According to r2SCAN meta-GGA, orthorhombic ZrAlGe (No. 63) has a reflectance at 450 nm of 52 %, a reflectance at 550 nm of 53 %, a reflectance at 633 nm of 51 % and a reflectance at 650 nm of 52 %. Measurements on Cu0.5Fe2.5O4 (alloy, Fd-3m) find a saturation moment per atom of 0.7 μB (saturation magnetization at 10 K). At the r²SCAN+U level, cubic CuFe$_{5}$O$_{8}$ (No. 216) shows a net magnetization of 1.07 μB/atom. According to r2SCAN meta-GGA, triclinic LaAgW$_{2}$O$_{8}$ (No. 2) has an electron effective mass at 20° from [10$\bar{1}$] of 1.2 mₑ, an electron effective mass m$_{e}$* (14° off the b-axis) of 1.4 mₑ and an electron effective mass at 5° from [1$\bar{1}$1] of 5.0 mₑ. At the r2SCAN meta-GGA level, TiV2Ga (Cmcm) shows a net magnetization of 0.00 μB/atom. At the r2SCAN meta-GGA level, hexagonal Sc$_{4}$NiC$_{2}$Bi (No. 187) shows an ε$_{2}$ at 0.5 eV excluding the intraband (Drude) term of 51, an ε$_{2}$ at 0.75 eV excluding the intraband (Drude) term of 35, an ε$_{2}$ at 1 eV excluding the intraband (Drude) term of 13, an ε$_{2}$ at 1.25 eV excluding the intraband (Drude) term of 8.8, an ε$_{2}$ at 1.5 eV excluding the intraband (Drude) term of 11 and an ε$_{2}$ at 2 eV excluding the intraband (Drude) term of 16. At the r²SCAN+U+rVV10 level, Sn2VF6 (C2/m) shows a V–F nearest-neighbor distance of 2.07 Å and a Sn–F nearest-neighbor distance of 2.17 Å. At the r²SCAN+rVV10 shifted to the HSE06 gap level, K3Er2YSe6 (C2/m) shows a RI (long-wavelength limit) of 2.27, a high-frequency relative permittivity of 5.14, a refractive index at 589 nm of 2.40, a Δn (long-wavelength limit) of 0.117, a Δn(589 nm) of 0.159 and an Abbe value of 12. At the r²SCAN+U level, cubic Ba$_{2}$FeRhO$_{6}$ (No. 225) shows an average atomic basin volume of barium from Bader analysis of 20.4 Å³, an average atomic basin volume of iron from Bader analysis of 7.6 Å³, an average atomic basin volume of rhodium from Bader analysis of 10.1 Å³ and an average atomic basin volume of oxygen from Bader analysis of 11.7 Å³. According to r²SCAN+U, Rb2UCl5 (Pnma) has a m$_{h}$* along b of 27 mₑ. According to r2SCAN meta-GGA, CaAcAl3O7 (P21) has an atomic volume of 13.5 A^3/atom. At the r2SCAN meta-GGA level, tetragonal Ni$_{2}$Pt$_{6}$Zn (No. 136) shows an average Bader charge of Ni of 0.46 e, an average Bader charge of Pt of -0.28 e and an average Bader charge of Zn of 0.74 e. According to HSE06 hybrid DFT, monoclinic C$_{3}$H$_{13}$CaO$_{11}$P (No. 4) has a calculated band gap E$_{g}$ of 6.69 eV. In the lab, HfTiO4 (orthorhombic, Pbcn) shows a refractive index of 2.08 (film, at 550 nm, as deposited, XPS Hf:Ti 0.48:0.52). At the r²SCAN shifted to the HSE06 gap level, monoclinic HfTiO$_{4}$ (No. 13) shows a RI (long-wavelength limit) of 2.22, a high-frequency relative permittivity of 4.95, a refractive index at 589 nm of 2.28, a Δn (long-wavelength limit) of 0.121, a Δn(589 nm) of 0.135 and an Abbe value of 33. According to r²SCAN shifted to the HSE06 gap, monoclinic Rb$_{2}$Pb$_{2}$TeO$_{6}$ (No. 12) has a RI (long-wavelength limit) of 1.99, a high-frequency relative permittivity of 3.97, a refractive index at 589 nm of 2.07, a Δn (long-wavelength limit) of 0.183, a Δn(589 nm) of 0.210 and an E$_{onset}$ (direct absorption, α = 1/μm) of 3.69 eV. According to r²SCAN+rVV10, BiScSe3 (P21/m) has a m$_{e}$* of 0.67 mₑ. At the r2SCAN meta-GGA level, orthorhombic EuIrIn$_{4}$ (No. 63) shows an average atomic basin volume of europium from Bader analysis of 21.2 Å³, an average atomic basin volume of iridium from Bader analysis of 25.2 Å³ and an average atomic basin volume of indium from Bader analysis of 23.9 Å³. At the r2SCAN meta-GGA level, ZnGa3As4 (I-42m) shows a reflectance dip wavelength of 710 nm and a reflectance at the dip minimum of 13 %. According to r2SCAN meta-GGA, orthorhombic V$_{4}$MoRu$_{3}$ (No. 47) has an ε′(633 nm) of 4.3 and an imaginary part of the dielectric function at 633 nm of 39. At the r2SCAN meta-GGA level, tetragonal PdPtAuZn (No. 99) shows an elastic constant C$_{11}$ of 234 GPa, an elastic constant C$_{12}$ of 136 GPa, an elastic constant C$_{13}$ of 172 GPa, an elastic constant C$_{33}$ of 203 GPa, an elastic constant C$_{44}$ of 74.3 GPa and an elastic constant C$_{66}$ of 53.3 GPa. According to r2SCAN meta-GGA, monoclinic Na$_{2}$(OH)I (No. 11) has a m$_{h}$* along b of 0.26 mₑ, a hole eff. mass (4° from bc-plane normal) of 7.2 mₑ and a m$_{h}$ at 4° to [001] of 14 mₑ. At the r²SCAN+rVV10 level, CsBePaS4 (P21/m) shows an electron effective mass m$_{e}$* along the a direction of 5.0 mₑ and an electron effective mass along b of 8.7 mₑ. At the r²SCAN+rVV10 level, the Mössbauer hyperfine parameters of 121Sb in RbK2SbCl6 (R3) shows a Sb IS vs. InSb of -10.53 mm/s, a Sb Mössbauer quadrupole coupling constant e²qQ of 0.69 mm/s, a V$_{zz}$ at the Sb nucleus of -1.58 ×10²¹ V/m² and an asymmetry parameter of the electric field gradient at Sb of 0.00. According to r²SCAN+rVV10 shifted to the HSE06 gap, Ba3ZrS5 (I4/mcm) has a calculated excess of the optical onset over the energy gap of 0.52 eV, an E$_{onset}$ (direct absorption, α = 10/μm) of 3.26 eV, a direct optical absorption coefficient α at λ = 589 nm of 0.00 per μm and an ideal solar cell efficiency for a 0.5 μm thick absorber with direct absorption only of 6.2 %. At the r2SCAN meta-GGA level, YbGa (Pm-3m) shows a reflectance at 450 nm of 60 %, a reflectance at 550 nm of 53 %, a reflectance at 633 nm of 49 % and a reflectance at 650 nm of 49 %. At the r2SCAN meta-GGA level, monoclinic NaMg$_{3}$Si$_{4}$O$_{11}$F (No. 5) shows a Si–O nearest-neighbor distance of 1.57 Å, a Mg–O nearest-neighbor distance of 1.98 Å, a Mg–F nearest-neighbor distance of 2.03 Å and a Na–O nearest-neighbor distance of 2.32 Å. According to r2SCAN meta-GGA, Ru2PdPt9 (P4/mmm) has a N(E$_{F}$) of 1.22 per eV per atom. At the r2SCAN meta-GGA level, cubic Ca$_{2}$La$_{6}$CoRu (No. 225) shows an ε$_{2}$ at 0.5 eV excluding the intraband (Drude) term of 84, an ε$_{2}$ at 0.75 eV excluding the intraband (Drude) term of 52, an ε$_{2}$ at 1 eV excluding the intraband (Drude) term of 32, an ε$_{2}$ at 1.25 eV excluding the intraband (Drude) term of 24, an ε$_{2}$ at 1.5 eV excluding the intraband (Drude) term of 18 and an ε$_{2}$ at 2 eV excluding the intraband (Drude) term of 15. At the r2SCAN meta-GGA level, tetragonal AlN (No. 136) shows a m$_{e}$* of 0.36 mₑ. According to r²SCAN+rVV10 shifted to the HSE06 gap, C22H14 (P21) has a n(589 nm) at 15° from the a axis of 1.74, a refractive index at 589 nm for light polarized along b of 2.08 and a n(589 nm) at 15° from c of 2.70. According to r2SCAN meta-GGA, AgCu5F12 (P-1) has an elastic constant C$_{44}$ of 28.8 GPa, an elastic constant C$_{55}$ of 27.3 GPa, an elastic constant C$_{66}$ of 67.7 GPa, an elastic constant C$_{14}$ of 0.2 GPa, an elastic constant C$_{15}$ of -17.8 GPa and an elastic constant C$_{16}$ of 0.8 GPa. At the r²SCAN+rVV10 level, monoclinic C$_{2}$H$_{12}$CuN$_{8}$O$_{8}$ (No. 15) shows a N 2p orbital occupancy per atom of 3.1, an occupied N 2p band centre relative to the VBM of -6.93 eV, a H 1s orbital occupancy per atom of 0.4 and an occupied H 1s band centre relative to the VBM of -7.42 eV. At the r²SCAN shifted to the HSE06 gap level, Zr3O3N2 (Cmc21) shows a n$_{a}$(589 nm) of 2.26, a refractive index at 589 nm for light polarized along b of 2.41 and an index of refraction along c at a wavelength of 589 nm of 2.34.